First-principles data

KNaNb₂O₆ (space group R3m, no. 160) by r²SCAN+D3(BJ)-ATM -> theoretical Eg 2.73 eV
InGaAl3P5 (space group Imm2), -0.5% biaxial strain in the (001) plane by HISS -> theoretical Eg 2.49 eV
Ga3B4P7 (space group I-4m2), -1% biaxial strain in the (100) plane by HSE06 -> theoretical Eg 0.92 eV
orthorhombic CrB, shear strain of +1.5% between the [001] and [010] directions by HSE06 -> theoretical Eg 0.00 eV; vs expt.: unstrained CrB (orthorhombic, Bf type, Cmcm): band gap = 0 eV (metallic, no gap)
ScGa₂Al₃ (space group P-4m2, no. 115) by HISS -> theoretical Eg 0.00 eV
RbFeSe2 (space group C2/c), +1.6% biaxial strain in the (010) plane, other dimensions held by HSE12s -> theoretical Eg 2.38 eV
PbSnSeS (space group Pmm2), +3% biaxial strain in the (100) plane by r²SCANh (remark: doubtful) -> theoretical Eg 0.36 eV
anatase (TiO₂), +1% [110] uniaxial strain by LDA -> theoretical Eg 1.97 eV; vs expt.: unstrained TiO2 (anatase, I41/amd): band gap = 3.2 eV
Sc₂CoIn (space group P4/mmm, no. 123) by HISS -> theoretical Eg 0.00 eV
SnGe₃Pb₆ (space group I-4m2, no. 119) by HSE06 -> theoretical Eg 0.00 eV
NbSe2Br2 (space group C2/m) by HISS -> theoretical Eg 2.23 eV
BaS3 (space group P-421m), on the lattice of BaSe3 by WC -> theoretical Eg 1.13 eV; vs expt.: BaS3 (P-421m): band gap = 2.51 eV (nanostructure, diffuse reflectance)
Ta2WN3 (space group P-62c), on the lattice of Ta2NbN3 by LDA -> theoretical Eg 0.00 eV
BaCaS₂ (space group R-3m, no. 166), (0001) biaxial strain, ε∥ = +1.6%, ε⊥ = 0 by LMBJ -> theoretical Eg 3.26 eV
NaLa₂TaS₄O₂ (space group P1, no. 1) by vdW-DF2 -> theoretical Eg 1.53 eV
palmierite-type Sr₃V₂O₈ by mBJ -> theoretical Eg 4.40 eV; vs expt.: optical gap = 3.75 eV (powder, diffuse reflectance edge)